{"formula": "Y2ScAlO6", "sg": "P4/mmm", "case": "at 10 GPa", "xc": "PET-OMAD-S (machine-learned potential)", "V/N [Å^3/atom]": 10.6}
{"formula": "Au3Bi", "sg": "Pmmn", "xc": "DFT-PBE", "remark": "doubtful: it relaxed to a cell whose proportions differ from the given one's by over 8%", "V/N [Å^3/atom]": 21.5}
{"formula": "Ge2Ga2Te5", "sg": "P-3m1", "xc": "r2SCAN+rVV10", "V/N [Å^3/atom]": 26.9}
{"formula": "W2MoSi6", "sg": "C222", "case": "-3% biaxial strain in the (010) plane, other dimensions held", "xc": "HSE03", "remark": "doubtful: the gap is so narrow that the bands may be crossed or inverted", "calculated minimum direct energy gap [eV]": 0.708}
{"formula": "Ag2NiSn", "sg": "Pmm2", "xc": "DFT-PBEsol", "mass density [g/cm^3]": 10.10, "mean nearest-neighbour distance [Å]": 2.760, "cell parameter a [Å]": 4.542, "cell parameter along the b axis [Å]": 5.911, "c lattice constant [Å]": 4.816, "average nearest-neighbor distance at the 12-coordinate Ni site [Å]": 2.834}
{"formula": "scandium orthoniobate", "sg": "P-4m2", "xc": "SevenNet-0 (machine-learned potential)", "V/N [Å^3/atom]": 10.7}
{"formula": "NiCo2Te4", "sg": "Fd-3m", "xc": "WC", "electronic density of states near the Fermi level (within about 0.4 eV) [states/eV per atom]": 0.466}
{"formula": "InGaAlAs3", "sg": "Imm2", "xc": "PW91", "remark": "doubtful: it includes the strain energy of another functional's geometry", "E_form [eV/atom]": -0.36}
{"formula": "KGdCr2O6", "sg": "P4/mmm", "xc": "DFT-PBE", "electronic density of states near the Fermi level (within about 0.2 eV) [states/eV per atom]": 0.428, "electron spin polarization in an energy window around EF [%]": 99.98, "largest atomic spin magnetic moment [μB]": 6.791}
{"formula": "BaSrHfZrO6", "sg": "F-43m", "case": "-2% biaxial strain in the (001) plane", "xc": "DFT-PBE", "energy difference ΔE with respect to the unstrained lattice [meV per atom]": 14.28, "average of the two in-plane principal stresses (tension taken as positive) [GPa]": -7.919}
{"formula": "Al3AsSb2", "sg": "Imm2", "case": "-2% biaxial strain in the (001) plane", "xc": "DFT-PBE", "lowest zone-center optical phonon frequency (negative if imaginary) [1/cm]": 62.88}
{"formula": "LiYAgP2", "sg": "Pmmm", "case": "-1% uniaxial strain along [010]", "xc": "PET-MAD-S 1.6 (machine-learned potential)", "remark": "doubtful: it relaxed to a cell whose proportions differ from the given one's by over 8%", "energy difference ΔE with respect to the unstrained lattice [meV per atom]": 0.769, "uniaxial stress (+ tensile, − compressive) [GPa]": -1.249}
{"formula": "SiC", "sg": "P63/mmc", "xc": "GFN1-xTB (tight binding)", "V/N [Å^3/atom]": 17.4, "lab value": "SiC (R3m): volume = 10.35 Å³/atom (diffraction)"}
{"formula": "ordered In0.5Ga0.5S", "case": "ultrathin sheet, +3% uniaxial strain in its plane, at right angles to a shortest lattice vector", "xc": "PBE0@PBE", "remark": "doubtful", "ionization potential (IP) [eV]": 7.00}
{"formula": "β-tritin tetranitride", "sg": "P63/m", "xc": "PBE0", "calculated energy band gap [eV]": 2.07, "lab value": "Sn3N4 (γ, spinel, Fd-3m): band gap = 1.6 eV (direct, approximate)"}
{"formula": "HfTaSi3Ge", "sg": "Cm", "xc": "PET-OMat-S (machine-learned potential)", "V/N [Å^3/atom]": 16.1}
{"formula": "zinc-blende SiGe", "sg": "F-43m", "xc": "WC", "V/N [Å^3/atom]": 21.3}
{"formula": "InGaAl2O6", "sg": "R3", "case": "-2.4% biaxial strain in the (0001) plane", "xc": "DFT-PBEsol", "remark": "doubtful", "direction-averaged hole mass mh (harmonic mean) [m_e]": 2.734}
{"formula": "SnGeTe2", "sg": "Pm", "case": "+1% biaxial strain in the (001) plane", "xc": "DFT-PBE", "V/N [Å^3/atom]": 31.8}
{"formula": "Ba2TiPbO6", "sg": "Amm2", "case": "-1.5% biaxial strain in the (001) plane", "xc": "DFT-PBE", "remark": "doubtful", "direction-averaged hole mass mh (harmonic mean) [m_e]": 1.377}
{"formula": "TiNbVN3", "sg": "P-6m2", "case": "P-6m2 order with 0% unlike pairs", "xc": "MS2", "remark": "doubtful: it includes the strain energy of another functional's geometry", "E_form [eV/atom]": -1.25}
{"formula": "1T-HfSe2", "sg": "P-3m1", "case": "-0.8% biaxial strain in the (0001) plane", "xc": "PET-OMAD-S+D3(BJ) (machine-learned potential)", "energy difference ΔE with respect to the unstrained lattice [meV per atom]": 1.118, "average of the two in-plane principal stresses (tension taken as positive) [GPa]": -1.009}
{"formula": "MgZnO2", "sg": "P3m1", "case": "+3% biaxial strain in the (0001) plane, other dimensions held", "xc": "DFT-PBEsol", "calculated minimum direct energy gap [eV]": 1.168, "lab value": "MgZnO2 (alloy, P63mc): band gap = 4.5 eV (film)"}
{"formula": "Ta2MoS6", "case": "ultrathin sheet", "xc": "DFT-PBEsol", "electron affinity (EA) [eV]": 5.69}
{"formula": "InScO3", "sg": "R32", "xc": "DFT-PBE", "average electron effective mass [m_e]": 0.35}
{"formula": "SnGeSi2O8", "sg": "C2", "case": "+0.8% uniaxial strain along [100]", "xc": "r2SCAN+rVV10", "direction-averaged hole mass mh (harmonic mean) [m_e]": 2.959, "energy difference ΔE with respect to the unstrained lattice [meV per atom]": 0.004, "uniaxial stress (+ tensile, − compressive) [GPa]": 0.241}
{"formula": "NaLiSe2", "sg": "P3m1", "xc": "DFT-r2SCAN", "average electron effective mass [m_e]": 0.32}
{"formula": "cubic germanium(II) telluride", "sg": "Fm-3m", "xc": "MS2", "V/N [Å^3/atom]": 25.4, "lab value": "volume = 26.81 Å³/atom (diffraction)"}
{"formula": "C15 ZrMn2", "sg": "Fd-3m", "xc": "DFT-PBE", "electronic density of states near the Fermi level (within about 0.2 eV) [states/eV per atom]": 1.069, "electron spin polarization in an energy window around EF [%]": 35.86, "largest atomic spin magnetic moment [μB]": 0.784}
{"formula": "Cd2MnGeO5", "sg": "P4/nmm", "xc": "PBE+U", "largest atomic spin magnetic moment [μB]": 4.600}
{"formula": "Co3PdSi4", "sg": "R3", "case": "+1% biaxial strain in the (10-10) plane", "xc": "WC", "V/N [Å^3/atom]": 11.6}
{"formula": "HfV3Si8", "sg": "Amm2", "case": "+1.5% uniaxial strain along [001]", "xc": "DFT-PBEsol", "maximum first-shell Hf–neighbour separation r_max [Å]": 2.837, "mean transverse normal strain [%]": -0.398}